{"formula": "Zr2TiSnS5Se3", "case": "sheet", "xc": "GGA-PBEsol", "remark": "doubtful", "WF [eV]": 5.91}
{"formula": "Si2CGe", "sg": "R3m", "case": "(11-20) surface, 5.3 Å film", "xc": "GGA-PBEsol", "density of states within about 0.2 eV of the Fermi energy [states/eV per atom]": 0.465}
{"formula": "lead(II) bromide", "sg": "P63mc, #186", "experiment": "PbBr2 (Pnma): optical gap 3.93 eV (8 K, two-photon excitation spectroscopy)", "xc": "HSE06@PBE", "calculated minimum direct band gap [eV]": 3.326}
{"formula": "low cristobalite (silicon dioxide)", "case": "germanium-on-silicon substitution, 1 in 8", "experiment": "undoped SiO2 (phase not stated): band gap 9.0 eV (300 K)", "xc": "PBE0@PBE", "calculated widest band gap in the vicinity of the Fermi level [eV]": 7.806, "calculated energy gap between occupied and unoccupied states [eV]": 7.806}
{"formula": "Li3 P1 S2 Se2", "sg": "Fmm2, #42", "xc": "GGA-PBEsol", "remark": "doubtful", "CBM effective mass [m0]": 1.07}
{"formula": "S4 Se2 Sn3 Te2 Ti1", "sg": "C2/m, #12", "xc": "PET-OMAD-S (machine-learned potential)", "formation energy from the elements [eV atom⁻¹]": -0.51}
{"formula": "Al2 B3 P5", "sg": "Cm, #8", "case": "(010) surface, 3.4 Å film", "xc": "GGA-PBEsol", "electron affinity χ [eV]": 4.22}
{"formula": "LiInTe2", "sg": "P3m1", "case": "(11-20) surface, 9.2 Å film", "xc": "GGA-PBE", "mean nearest-neighbour distance [angstrom]": 2.731, "geometric slab thickness excluding atomic radii [angstrom]": 7.802, "smallest interatomic separation [angstrom]": 2.653}